Calculated properties

| Compound | Symmetry | System | Functional | Remark | Computed band gap [eV] | expt. |
|---|---|---|---|---|---|---|
| TaWMo2Se8 | Pmm2 | +3.38% shear strain between [100] and [001] | PW91 | - | 0.00 | - |
| As₂O₂BrI | P4mm | - | B3LYP | - | 1.42 | - |
| SnO₂ | P4₂/nmc | - | GW (G0W0 from PBE) | - | 2.02 | SnO2 (P42/mnm): band gap 3.6 eV (300 K, optical) |
| ScInAlGaO₆ | R3 | - | HSE06 hybrid DFT | - | 4.82 | - |
| WMoS₄ | P3̄m1 | - | optB86b-vdW | - | 0.89 | WMoS4 (alloy, P63/mmc): band gap 1.4 eV (photoluminescence at ambient conditions) |
| TaNbSe5 | Cm | +3% uniaxial strain along [001], other dimensions held | HSE06@PBE | doubtful: the step to a band edge, which was taken from another method's bands, may not hold here | 1.09 | - |
| HfSnSSe₃ | P3m1 | - | HSE06@PBE | - | 0.91 | - |
| 4H-SiC | P63mc | at 8 GPa | PBE0@PBE | - | 3.82 | SiC (4H, P63mc) at ambient pressure: band gap 3.23 eV (approximate) |
| RbAgO | I4/mmm | -1.5% biaxial (001) strain at constant perpendicular cell length | HSE06@PBE | - | 3.03 | - |
| Mo | Im3̄m | - | PBE+D3(BJ)-ATM+SOC | - | 0.00 | band gap 0 eV (a metal, no gap) |
| marcasite FeS2 | Pnnm | - | DFT (PBE) | - | 0.84 | - |
| BeCd₄Se₂Te₃ | Cm | uniaxial strain ε = +1% along [001] | HSE06@PBE | - | 1.29 | - |
| Ga₃P₂N | Cc | uniaxial [100] strain of +3%, laterally clamped | HSE06@PBE | - | 1.66 | - |
| GeSiO₄ | P2₁ | at a pressure of 2 GPa | GLLB-SC | - | 8.00 | - |
| Si₃Ge₅ | Cm | +1.5% biaxial (001) strain at constant perpendicular cell length | r2SCAN meta-GGA | - | 0.32 | - |
| Ba₂TiSnO₆ | P4/mmm | +2% biaxial (001) strain at constant perpendicular cell length | r2SCANh | - | 2.95 | - |
| PtWSe₄ | P2/m | - | DFT (PBEsol) | - | 0.00 | - |
| Ga₂PAs | P3m1 | ordered P3m1 structure with 17% unlike-atom pairs | DFT (PBEsol) | - | 1.09 | GaP0.5As0.5 (alloy, F-43m): band gap 2.05 eV |
| SrMgSe₂ | R3̄m | +1.5% isotropic strain within the (0001) plane | HSE06@PBE | - | 3.10 | - |
| Ba2SrTi3O9 | Cmmm | -2.25% uniaxial strain along [001] | DFT (PBE) | - | 1.73 | - |
| CsCl-type LaZn | - | -2% isotropic strain within the (111) plane | DFT (PBE) | - | 0.00 | unstrained LaZn (B2, Pm-3m): band gap 0 eV (a metal, no gap) |
| Sn3SiO8 | Cmmm | +3% biaxial strain in the (100) plane, other dimensions held | PBE0@PBE | - | 2.89 | - |
| Ga₃Al₂N₅ | Imm2 | - | HSE06@PBE | - | 3.92 | Al0.4Ga0.6N (alloy, wurtzite, P63mc): band gap 4.22 eV (film, 295 K, optical transmission) |
| MnFePd6 | P4/mmm | - | DFT (PBEsol) | - | 0.00 | - |